We ran MACE-MPA-0 (machine-learned potential) on LaAg2Au2In (Imm2) (remark: doubtful: the cell and its end members may not have kept one structure) and found that its E$_{mix}$ (ref. LaAg$_4$In and LaAu$_4$In, both F-43m) is -26.37 meV per atom. When pyrite-type platinum pernitride ((001) plane strained biaxially by +2.4%, remaining dimensions unchanged) is calculated with PBEsol, the strain energy E$_s$ is 26.58 meV per atom and the average in-plane normal stress (+ tensile, − compressive) is 17.88 GPa. When TaW$_2$MoAs$_4$ (Amm2) is calculated with PBEsol (remark: without LO-TO splitting), the highest optical phonon frequency at Γ is 280 cm-1. When LiTiRhPb (F-43m) (in the unit cell of LiZrRhPb) is calculated with r2SCAN, the static dielectric constant is 43. When Pb6Se5Te (C2/m) is calculated with BLYP, the volume per atom is 33 Å³/atom. We ran HSE06 on ordered CuAl$_{0.5}$Ga$_{0.5}$I$_4$ (C2) and found that its highest Γ-point phonon frequency of the simulation cell is 339.2 cm-1. When ordered Mg$_{0.5}$Hg$_{0.5}$SiP$_2$ (I-4) is calculated with PBEsol, the compression modulus is 81 GPa. We ran r2SCAN on Pb$_7$CdTe$_8$ (Pmmm) and found that its electron effective mass is 0.21 m_e. When ordered Mg$_{0.2}$Hg$_{0.8}$S$_{0.6}$Te$_{0.4}$ (I-4m2) is calculated with r2SCAN (remark: without LO-TO splitting), the highest optical phonon frequency at Γ is 292 cm-1. When Be3ZnSeTe3 (Pm) is calculated with r2SCAN (remark: without LO-TO splitting), the highest optical phonon frequency at Γ is 516 cm-1. We ran r2SCAN+D3(BJ) on TiSiO$_4$ (titanium orthosilicate) (I4$_1$/a) (remark: without LO-TO splitting) and found that its highest optical phonon frequency at Γ is 921 cm-1. We ran PBEsol on Ba$_3$MgO$_4$ (P6$_3$/mmc) and found that its volume per atom is 18 Å³/atom. We ran r2SCAN+rVV10 on CaMg5Se6 (C2/m) (+0.5% biaxial strain in the (100) plane) and found that its strain energy E$_s$ is 0.450 meV per atom and its average in-plane normal stress (+ tensile, − compressive) is 0.674 GPa. In experiments on Cd0.5Zn0.5S0.5Se0.5 (wurtzite, P63mc), the band gap is 2.45 eV (film, 300 K, optical transmission). We ran PBE0 on CdZnSSe (R3m) and found that its calculated minimum direct band gap is 2.309 eV. We ran PBEsol on La$_2$AlSi$_2$ (Immm) and found that its formation enthalpy is -0.7 eV atom⁻¹. In experiments on unstrained GeO2 (hexagonal, quartz type, P3121), the band gap is 6.6 eV. We ran DD-RSH-CAM on alpha-quartz germania ((0001) in-plane biaxial strain of -3%) and found that its calculated E$_g$ is 7.9 eV. When InGa5As5Sb (P3m1) is calculated with PBEsol (remark: without LO-TO splitting), the highest optical phonon frequency at Γ is 260 cm-1. We ran LDA on Y$_2$Rh$_3$Si (R-3m) and found that its formation enthalpy is -1.0 eV atom⁻¹. When MnGaGe (P4/nmm) is calculated with HSE06, the lowest Γ-point phonon frequency excluding acoustic modes (imaginary reported as negative) is 81.55 cm-1. We ran r2SCAN on Zn$_3$S$_2$Te (P3m1) ((0001) plane strained biaxially by -1.5%, remaining dimensions unchanged) and found that its strain energy E$_s$ is 5.410 meV per atom and its average in-plane normal stress (+ tensile, − compressive) is -2.517 GPa. When zinc-blende magnesium telluride (under uniaxial strain of -2% in the [110] direction) is calculated with r2SCAN, the strain energy E$_s$ is 1.694 meV per atom and the axial stress under uniaxial loading (tensile positive) is -0.809 GPa. When CaAg$_2$Ga$_3$ (P6/mmm) (in the unit cell of CaPd$_2$Ga$_3$) is calculated with optB88-vdW, the density of states within about 0.2 eV of the Fermi energy is 0.249 states/eV per atom. We ran r2SCAN on LaCuSb (P6$_3$/mmc) and found that its volume per atom is 25 Å³/atom. When Al1 O6 Sr2 Ti1 (#225) is calculated with PBEsol, the density of states within about 0.2 eV of the Fermi energy is 0.440 states/eV per atom, the G$_{VRH}$ is 104.8 GPa, the VRH-averaged elastic modulus E is 261.7 GPa, the stiffness matrix element C11 is 308.7 GPa, the stiffness matrix element C12 is 105.8 GPa and the stiffness matrix element C44 is 107.1 GPa. We ran rVV10 on VCrSe$_2$ (P-4m2) and found that its density of states within about 0.4 eV of the Fermi energy is 0.288 states/eV per atom and its highest Γ-point phonon frequency of the simulation cell is 358.5 cm-1. When Al$_2$BP$_3$ (Imm2) ((001) plane strained biaxially by +2.25%, remaining dimensions unchanged) is calculated with HSE06, the calculated minimum direct band gap is 2.002 eV. When Fe$_3$Sn$_2$Pb (P-6m2) is calculated with r2SCAN (remark: without LO-TO splitting), the highest optical phonon frequency at Γ is 252 cm-1. In experiments on CdS (P63mc), the volume is 25.12 Å³/atom (diffraction). We ran rSCAN on greenockite (cadmium sulphide) and found that its volume per atom is 25 Å³/atom. We ran HSE06 on In$_4$NP$_2$Bi (Pmm2) and found that its calculated E$_g$ is 0.0 eV. We ran v2-sregTM on LaZn$_2$GaGe (Imm2) and found that its density of states within about 0.2 eV of the Fermi energy is 0.279 states/eV per atom. We ran PBEsol on MgTiRhTl (F-43m) (remark: doubtful) and found that its static dielectric constant is 45. When Sn$_3$SbO$_4$F$_3$ (R3) is calculated with SevenNet-l3i5 (machine-learned potential), the formation enthalpy is -1.7 eV atom⁻¹.